DFT results

NaZnP (P-62m, no. 189)
functional: LAK
formation energy: -0.44 eV per atom

CaMo2O7 (P-1, no. 2)
functional: DFT-r2SCAN
volume: 15.9 Å³ per atom

Rb2LiInBr6 (Fm-3m, no. 225)
functional: DFT-HSE06
calculated band gap: 2.86 eV

Na2MoSiF6 (Fm-3m, no. 225)
functional: r2SCAN+U
magnetisation: 0.00 T

YMgGaSi2 (P3m1, no. 156)
functional: DFT-r2SCAN
formation energy: -0.40 eV per atom

NaLaNiWO6 (P21/m, no. 11)
functional: r2SCAN+U
density: 6.97 g/cm³
energy above competing phases: 0 meV/atom

LiAgBr4 (C2/c, no. 15)
functional: rev-vdW-DF2
formation energy: -0.62 eV per atom

NbN (P63/mcm)
functional: DFT-PBE
density: 7.60 g/cm³
energy above competing phases: 216 meV/atom
cohesive energy: 7.07 eV/atom
states at Fermi level: 0.45 per eV per atom
lab value: NbN (NaCl type, Fm-3m): cohesive energy = 7.49 eV per atom; NbN (δ, cubic, B1 (rock-salt), Fm-3m): density = 8.47 g/cm³ (calculated from X-ray lattice constants)

La2O2(CN2) (Fmmm, no. 69)
functional: r2SCAN+rVV10
calculated band gap: 2.58 eV

marcasite-type RuTe2 (Pnnm)
functional: r2SCAN+rVV10
formation energy: -0.41 eV per atom
lab value: RuTe2 (Pa-3): formation enthalpy = -121.1 kJ/mol (powder, 298.15 K, Knudsen effusion mass spectrometry at 860-1030 K)

P4S3I2 (R3m, no. 160)
functional: r2SCAN+D4
magnetic moment: 0.00 μB per atom

YBiCr2O8 (F222, no. 22)
functional: r2SCAN+U
calculated band gap once filled with Li: 0.06 eV